Computed values

[rev-vdW-DF2] α-tin monoxide, biaxial ε_∥ = -1.2%, (001) plane: volume = 17.7 Å³/atom; vs observed: unstrained SnO (P4/nmm): volume 17.46 Å³/atom (diffraction)
[PBEsol] beta-sodium disulfide (P6_3/mmc), biaxial ε_∥ = +3%, (0001) plane: energy relative to the unstrained cell = 8.425 meV/atom, mean in-plane stress, positive in tension = 1.966 GPa
[PBEsol] Sc2GaN3 (Immm), keeping the Sc2InN3 lattice: bulk modulus = 141 GPa
[PBEsol] MnVO3 (R-3), at a pressure of 3 GPa: net moment = 0.80 μB/atom
[HSE06] ZrSSe (P3m1): computed smallest direct gap = 1.934 eV
[r2SCAN] ordered Ga0.75Al0.25N (Pm): longitudinal speed of sound in a polycrystal = 8.111 km/s, transverse speed of sound in a polycrystal = 4.659 km/s, elastic Debye temperature = 690.0 K
[PBEsol] MnAgGe (I4/mmm): net moment = 1.03 μB/atom
[PBEsol] Cs2AgYCl6 (P4/mmm): lowest optical phonon at the zone centre (negative if imaginary) = 19.84 cm⁻¹